First-principles data

As measured, Pb4(BO3)2(SO4) (P21/c) has a band gap of 4.03 eV (monoclinic). At the DD-r2SCANH with spin-orbit coupling level, Pb$_4$(BO$_3$)$_2$(SO$_4$) [P2$_1$/c] (geometry: r2SCAN) shows a calculated band gap E$_g$ of 4.95 eV.

Experiment gives MgTiO3 (R-3) a band gap of 3.7 eV (298 K). According to HSE06, ilmenite MgTiO$_3$ has a calculated band gap E$_g$ of 5.39 eV.

Experimentally, KIO3 (P1) has an optical gap of 4.02 eV (single crystal, 298 K, optical absorption edge). At the B3LYP level, rhombohedral KIO$_3$ shows a calculated band gap E$_g$ of 4.40 eV.

As measured, AgAlTe2 (I-42d) has a band gap of 2.35 eV (chalcopyrite). At the DD-RSH-CAM with spin-orbit coupling level, AgAlTe2 [I-42d] (on the r2SCAN+rVV10 structure) shows a calculated band gap E$_g$ of 2.28 eV.

Measurements on AlSb (F-43m) find a band gap of 1.62 eV (cubic, 298 K). According to optB86b-vdW, AlSb [F$\bar{4}$3m] has a calculated band gap E$_g$ of 1.27 eV.

As measured, LaBr3 (P63/m) has a band gap of 5.9 eV. At the HSE06+D3 level, hexagonal LaBr$_3$ shows a calculated band gap E$_g$ of 4.64 eV.

As measured, SrO (Fm-3m) has a band gap of 5.8 eV. At the HSE06 level, rock-salt SrO shows a calculated band gap E$_g$ of 4.79 eV.

At the RPBE level, ZnAl$_2$O$_4$ spinel [Fd$\bar{3}$m] shows a calculated band gap E$_g$ of 3.78 eV.

In the lab, CsBa2SnS4Cl (α, monoclinic) shows a band gap of 2.6 eV. At the HSE06 level, CsBa$_2$SnS$_4$Cl [P2$_1$/c] (after r2SCAN+rVV10 structural relaxation) shows a calculated band gap E$_g$ of 3.77 eV.

Measurements on ZnFe2O4 (Fd-3m) find a band gap of 1.9 eV (spinel). According to r2SCAN0, spinel ZnFe$_2$O$_4$ [Fd$\bar{3}$m] has a calculated band gap E$_g$ of 3.90 eV.

According to r2SCAN+rVV10, reedmergnerite (NaSi$_3$BO$_8$) has a calculated band gap E$_g$ of 6.00 eV.

In experiments on KI (Fm-3m), the band gap is 6.3 eV (direct). At the DD-r2SCANH with spin-orbit coupling level, rock-salt KI (after r2SCAN+rVV10 structural relaxation) shows a calculated band gap E$_g$ of 6.32 eV.

According to HSE06, pyrophanite (MnTiO3) [R-3] (on the r2SCAN+U structure) has a calculated band gap E$_g$ of 3.58 eV.

In the lab, MgSiP2 (I-42d) shows a band gap of 2.03 eV (chalcopyrite). According to RPBE, chalcopyrite MgSiP2 [I-42d] has a calculated band gap E$_g$ of 1.51 eV.

Experimentally, Si (Fd-3m) has a band gap of 1.12 eV (adamantine, 300 K). According to CAM-B3LYP, diamond cubic Si (geometry: r2SCAN) has a calculated band gap E$_g$ of 3.79 eV.

At the G0W0@r2SCAN, plus r2SCAN's shift by spin-orbit coupling level, CsSbS$_2$ [P2$_1$/c] (after r2SCAN+rVV10 structural relaxation) shows a calculated band gap E$_g$ of 3.11 eV.

At the evGW0 level, Ba$_3$Bi$_2$TeO$_9$ [P$\bar{3}$c1] (geometry: r2SCAN) shows a calculated band gap E$_g$ of 3.72 eV.

Experimentally, BaZrO3 (Pm-3m) has a band gap of 5.3 eV (cubic perovskite). According to HSE06, cubic BaZrO3 [Pm-3m] (on the r2SCAN structure) has a calculated band gap E$_g$ of 4.68 eV.

According to LC-ωPBE, Cs$_2$AgVS$_4$ [Fddd] (after r2SCAN+rVV10 structural relaxation) has a calculated band gap E$_g$ of 7.16 eV.

Measurements on MgO (Fm-3m) find a band gap of 7.5 eV (rocksalt, direct). At the PBEsol with ACBN0's U's level, MgO [Fm$\bar{3}$m] (geometry: r2SCAN) shows a calculated band gap E$_g$ of 8.28 eV.

At the optB88-vdW level, Pb$_7$O$_4$(BO$_3$)Br$_3$ [C2/c] shows a calculated band gap E$_g$ of 1.85 eV.

When LiYF4 (I41/a) is measured, the band gap is 10.3 eV (scheelite, single crystal). At the evGW0 level, YLF (LiYF$_4$) (geometry: r2SCAN) shows a calculated band gap E$_g$ of 13.05 eV.

According to HSEsol, Cs2AgInCl6 double perovskite [Fm-3m] has a calculated band gap E$_g$ of 2.33 eV.

In experiments on InBr (Cmcm), the band gap is 2.13 eV (an indirect exciton gap, at 2 K, by wavelength-modulated absorption, on a single crystal). At the SCAN level, InBr [Cmcm] shows a calculated band gap E$_g$ of 1.48 eV.